Computed values

[r2SCAN] Sc4AgAlSi4 in P4/m, (211) surface: workfunction = 3.97 eV
[the study of a defect (r2SCAN, against HSE06's band edges, with one trapped carrier's self-interaction removed)] MgMo₂O₇ in P2₁/c, #14, sodium interstitial defect: defect formation energy at mid-gap under the most favorable growth conditions = 0.13 eV, mid-gap formation enthalpy ΔHf of the Na interstitial (Δμ_Na = 0 relative to the element) = -3.11 eV
[r2SCAN] Hf₈C₄N₃ in C2/m, #12 (remark: 100% if the elements aren't told apart): area fraction of the dominant facet family in the Wulff shape = 33 %
[r2SCAN] BaWO₄-II(101) (remark: perhaps lowered by a distortion): surface energy σ = 0.56 J m-2
[r2SCAN] Nb₃AlC₂ in P6₃/mmc, #194, Zn as a dilute alloying solute: E_sol(Zn_Al) = 0.11 eV, enthalpy of solution of Zn substituting for Al at the solubility limit = 0.38 eV, ΔV per Zn-for-Al substitution = 0.5 Å³
[r2SCAN] Zr₃MoC₄ in Pm-3m, #221: V/N = 12.3 A^3/atom
[r2SCAN] La2Zn5Pb in Cmcm: V/N = 21.9 A^3/atom [observed: volume = 21.98 Å³/atom (200 K, diffraction)]
[r2SCAN] NbNiSi(210) in Pnma, #62 (remark: on (210), with the saddle 0.14 eV below the gas): ΔE‡_diss from NH₃(g) (r²SCAN) = 0.00 eV